Simulation summary

We ran r2SCAN on sphalerite-type cadmium telluride and found that its volume is 35.2 Å3/atom. Experimentally, it has a volume of 34.01 Å³/atom (diffraction).

When a neutral niobium vacancy (Vac_Nb) (6-fold site) in Ta₃Nb₂VN₆ in P3 (simulation box of 36 atoms) is calculated with PBE, the density of states within about 0.4 eV of the Fermi energy is 0.254 states/eV per atom.

We ran r2SCAN on the ordered Sc₀.₅Al₀.₅N(010) surface in Pna2₁ (10.3 Å thick) and found that its IP is 4.75 eV.

We ran PBEsol on ordered Cd₀.₅Hg₀.₅Se₀.₂₅Te₀.₇₅ in P3m1 and found that its a is 4.536 angstrom, its c-axis lattice parameter is 14.87 angstrom, its crystal density is 6.818 g/cc, its average nearest-neighbor distance ⟨d_NN⟩ is 2.755 angstrom and its minimum distance between any two atoms is 2.658 angstrom.